Calculated properties

CaSnS$_3$ [P2$_1$/c] was studied in r2SCAN+rVV10, where its computed E$_g$ equals 1.83 eV. As measured, CaSnS3 (orthorhombic, Pnma) has a band gap of 1.72 eV (film).
Within r2SCAN+rVV10, Cs$_2$Tl$_2$Sb [C2/c] is found to have an average QTAIM atomic volume of Cs of 41.3 Å3, an average QTAIM atomic volume of Tl of 40.0 Å3 and an average QTAIM atomic volume of Sb of 47.4 Å3.
Within r2SCAN+U, CuFeF$_6$ [R$\bar{3}$] is found to have an enthalpy of formation of -2.16 eV atom⁻¹.
Within r2SCAN+rVV10, Ba$_2$LaAl$_2$Sb$_4$ [C2/m] is found to have a stiffness matrix element C$_{44}$ of 16.9 GPa, a stiffness matrix element C$_{55}$ of 19.4 GPa, a stiffness matrix element C$_{66}$ of 21.8 GPa, a stiffness matrix element C$_{15}$ of 3.1 GPa, a stiffness matrix element C$_{25}$ of 2.0 GPa and a stiffness matrix element C$_{35}$ of 0.4 GPa.
AsSeS [C2/m] was studied in r2SCAN+rVV10, where its V/N equals 22.6 A^3/atom.
Within r2SCAN+rVV10, C$_{10}$H$_9$BrRu [P2$_1$/m] is found to have a V/N of 10.1 A^3/atom. Experiment gives C10H9BrRu (P21/m) a volume of 10.49 Å³/atom (100 K, diffraction).
Within r2SCAN+U, AlCrO4 [Cmmm] is found to have an Al 3p partial density of states at the Fermi level per eV per Al atom of 0.030, a Cr 3d partial density of states at the Fermi level per eV per Cr atom of 0.58 and an O 2p partial density of states at the Fermi level per eV per O atom of 0.12.
Fr2LiF3 [C2/m] was studied in r²SCAN, where its enthalpy of formation equals -2.89 eV atom⁻¹.
Within r²SCAN, Mn$_3$Co [I4/mmm] is found to have a n(Mn 3d) per atom summed over filled states of 5.6, a band center ε_3d − E$_F$ of occupied Mn states of -3.27 eV, a n(Co 3d) per atom summed over filled states of 7.9 and a band center ε_3d − E$_F$ of occupied Co states of -2.21 eV.
Y2VO5 [C2/c] was studied in r2SCAN+U, where its enthalpy of formation equals -3.40 eV atom⁻¹.
PbSeO$_4$ [I4$_1$/a] was studied in r2SCAN shifted to the HSE06 gap, where its n$_∞$ equals 2.01, its ε$_∞$ equals 4.05, its refractive index at 589 nm equals 2.06, its optical birefringence (λ → ∞) equals 0.013, its Δn at 589 nm equals 0.012 and its ν$_d$ equals 29. As measured, PbSeO4 (orthorhombic) has a refractive index of 1.96 (at 589 nm, least principal value).
C$_{12}$H$_{16}$O$_6$ [P$\bar{1}$] was studied in r2SCAN+rVV10, where its enthalpy of formation equals -0.41 eV atom⁻¹.